Computed values

crystal; space group; system; method; result; measured
tetragonal BiFeO3; -; +1.6% (001) biaxial strain; mBJ; highest spin magnetic moment among all atomic sites 3.989 μB; unstrained BiFeO3 (R3c): ordered moment 3.8 μB (for Fe, approximate)
VSeS; P-6m2, #187; in the WSeS lattice; HSE03; highest spin magnetic moment among all atomic sites 1.109 μB; -
Co2Mn5VO12; C2/m; -; PBE+U; highest spin magnetic moment among all atomic sites 4.040 μB; -
CeCu2Ge2; I4/mmm; +2.25% biaxial strain in the (001) plane, other dimensions held; DFT (PBE); "highest spin magnetic moment among all atomic sites 0.657 μB; E(ε) − E(0) 11.73 meV atom⁻¹; direction-averaged in-plane stress σip (positive for tension) 4.314 GPa"; unstrained CeCu2Ge2 (I4/mmm): ordered moment 1.05 μB (for Ce, in an incommensurate, amplitude-modulated structure, at 1.6 K, by neutron diffraction)
LiPbCrF6; P-31c, #163; -; PBE+U; highest spin magnetic moment among all atomic sites 2.910 μB; -
Ba5Mn2SbO10; I4/mmm, #139; -; DFT (r2SCAN); highest spin magnetic moment among all atomic sites 3.520 μB; -
KMgNiO6I; P312, #149; +2.4% (0001) biaxial strain; PBEsol+U; highest spin magnetic moment among all atomic sites 1.715 μB; -
CsKCr4O9; C2/m; -; PBE+U; highest spin magnetic moment among all atomic sites 2.870 μB; -